Calculated properties

At the HSE06 level, Ti₄C₂PSe (space group P-6m2) shows a density of states within about 0.4 eV of the Fermi energy of 0.310 states/eV per atom. According to r2SCAN, MoNa₃O₃F₃ (space group R3) has a cell parameter a of 5.591 Å and a c of 14.54 Å. Experimentally, it has a = 5.631, c = 14.546 Å (diffraction). At the PET-OMat-S (machine-learned potential) level, the point defect S_{I} in H₆AlO₄I (space group C2/c) (1 in every 4 substituted) shows an energy of substitution of 2.2 eV. According to r2SCAN+SOC, the (1 0 0) surface plane of RhV (space group Cmmm) (14.4 Å thick) has a density of states within about 0.2 eV of the Fermi energy of 1.057 states/eV per atom. At the N12-SX level, the (0 0 1) surface plane of SnLa₂SrO₆ (space group P2₁/c) (6.0 Å thick) shows an E_vac − E_CBM of 2.2 eV. According to BEEF-vdW, the neutral point defect Hf_{Zn} in InZnHf₄C₂ (space group P-6m2) (simulation box of 32 atoms) has a density of states within about 0.4 eV of the Fermi energy of 0.394 states/eV per atom. At the HSE06 level, the point defect S_{Se} (next to 3 Bi) in InBi₃Sn₂Se₈ (space group C2/m) (12.5% S-doped) shows a computed largest energy gap near the Fermi level of 0.788 eV and a computed energy separation between the highest filled and lowest empty states of 0.788 eV. According to PET-MAD-S 1.6 (machine-learned potential), Ta₂TiSi₄Ge₂ (space group P1) has a ΔH_mix relative to TiTa₂Ge₆ (C222) and TiTa₂Si₆ (C222) of 13.56 meV per atom.